Compound; Symmetry; System; Theory; Remark; me* [m0]; measured
TiGeSi2O8; P3m1; at 15 GPa; r²SCAN; -; 0.94; -
AlBa3As3; Cmce, No. 64; +2.25% [010]/[001] shear strain; PBE+D3(BJ); -; 0.66; -
K5RbI6; C2/m, No. 12; -; WC; -; 0.32; -
Al2SiO5; Pnma, No. 62; using the Ga2SiO5 cell parameters; PBE+D4; -; 0.40; -
BaCaZr2O6; Pmm2; -; GGA-PBE; -; 0.68; -
ordered Mg0.5Zn0.5O; Cm, No. 8; under uniaxial strain of -1.5% in the [100] direction; LDA; -; 0.25; -
InBN2; P3m1; -; WC; -; 0.18; -
Al2GaN3; Cm, No. 8; under uniaxial strain of -1.2% in the [100] direction; GLLB-SC; -; 0.28; -
Na2TaNbO6; P4/mmm; -3% uniaxial strain along [100]; GGA-PBEsol; doubtful; 0.39; -
SnCs2GeBr6; P4/m, No. 83; -; WC; -; 0.10; -
w-AlN; -; under uniaxial strain of +1.6% in the [0001] direction, other dimensions fixed; revPBE; -; 0.28; -
Ga3In2P4As; Imm2, No. 44; biaxial ε∥ = -1.6%, (010) plane; GGA-PBE; -; 0.06; -
SnGe3Si2N8; Pm, No. 6; -; r²SCAN; -; 0.31; -
ZrGeO4; I-4m2, No. 119; -; PBEsol+D3(BJ)-ATM; -; 0.60; -
MoSe2; -; sheet, +2.4% uniaxial strain in its plane, at right angles to a shortest lattice vector, other dimensions held; GFN1-xTB (tight binding); -; 0.58; -
gamma-GaSe; -; -; rev-vdW-DF2; -; 0.10; GaSe (hexagonal, P63/mmc): electron mass = 1.6 m_e (along c)
TiZr2HfO8; I-42m, No. 121; -; GGA-PBEsol; -; 2.89; -
B4N3P; Pmm2; -; PBE+D3(BJ); -; 0.32; -
ZnCd2S2Se; Imm2, No. 44; -; GGA-PBE; -; 0.10; -
AlB4N4P; Cm; -; rev-vdW-DF2; -; 0.49; -
cubic AlP; -; using the GaP cell parameters; GGA-PBEsol; -; 0.31; -
TaBiPb2O6; Amm2, No. 38; -; GLLB-SC; -; 0.69; -
β-quartz SiO2; -; biaxial ε∥ = -1.2%, (10-10) plane; GGA-PBEsol; -; 0.52; SiO2 (amorphous): electron mass = 0.5 m_e (film, tunnelling effective mass, thermally grown thin oxide, Fowler-Nordheim tunnelling)
PbRbI2Br; P4/mmm, No. 123; 2 GPa; SCAN; -; 0.14; -
YAl5N6; P3m1; +3% biaxial strain in the (11-20) plane; GGA-PBE; -; 0.33; -
MgZnCl4; P-4m2; +2% uniaxial strain along [110], other dimensions held; rev-vdW-DF2; -; 0.44; -
AlGaIn2O6; P-6m2, No. 187; using the Sc2GaAlO6 cell parameters; GGA-PBEsol; -; 0.25; -
InCu2ScO4; C2/m, No. 12; -; LDA; -; 0.50; -
ordered Zr0.25Ti0.75O2; C222, No. 21; biaxial ε∥ = +0.8%, (010) plane; PW91; -; 0.64; -
antifluorite Mg2Ge; Fm-3m, No. 225; 0.5 GPa; r²SCAN+rVV10; -; 0.24; Mg2Ge (Fm-3m) at ambient pressure: electron mass = 0.18 m_e (quoted in a review)
Si2P2O; Cmc21; -; GGA-PBE; -; 0.46; -
Ga2Al3P5; I-4m2; at 6 GPa; GGA-PBE; doubtful; 0.35; -